{"compound": "TaLaMg2O6", "space_group": "#12", "method": "PBEsol", "V/N [Å³ per atom]": 13.4}
{"compound": "SnCuAu2", "space_group": "#187", "method": "PET-OMat-S (machine-learned potential)", "remark": "doubtful: it relaxed to a cell whose proportions differ from the given one's by over 8%", "V/N [Å³ per atom]": 20.6}
{"compound": "mercury monobromide", "space_group": "#225", "method": "LDA", "V/N [Å³ per atom]": 26.6, "experiment": "HgBr (I4/mmm): volume = 30.00 Å³/atom (diffraction)"}
{"compound": "niobium(III) nitride", "space_group": "#225", "method": "vdW-DF-cx", "V/N [Å³ per atom]": 10.6, "experiment": "volume = 10.52 Å³/atom (diffraction)"}
{"compound": "wurtzite indium monoarsenide", "system": "+1% biaxial strain in the (0001) plane", "method": "PBE", "V/N [Å³ per atom]": 30.1, "experiment": "unstrained InAs (F-43m): volume = 27.79 Å³/atom (diffraction)"}
{"compound": "WZ aluminium arsenide", "system": "+1.5% uniaxial strain along [1-100]", "method": "r2SCAN+rVV10", "V/N [Å³ per atom]": 22.9, "experiment": "unstrained AlAs (F-43m): volume = 22.67 Å³/atom (diffraction)"}
{"compound": "LaAgV2O6", "space_group": "P4/mmm", "system": "at 4 GPa", "method": "PBE", "V/N [Å³ per atom]": 11.2}
{"compound": "delafossite CuYO2", "space_group": "#166", "system": "+0.5% uniaxial strain along [0001]", "method": "PBEsol", "V/N [Å³ per atom]": 15.1}
{"compound": "HgCd2S2Se", "space_group": "#156", "system": "+0.8% biaxial strain in the (0001) plane", "method": "PET-MAD-S 1.6 (machine-learned potential)", "V/N [Å³ per atom]": 27.0}
{"compound": "TaMoCo4Ni2", "space_group": "Amm2", "method": "LDA", "V/N [Å³ per atom]": 11.1}
{"compound": "Fe4RbSbO7", "space_group": "#186", "method": "PBE+U", "V/N [Å³ per atom]": 13.8}
{"compound": "Ga3AsSb2", "space_group": "#119", "method": "r2SCAN", "V/N [Å³ per atom]": 26.7}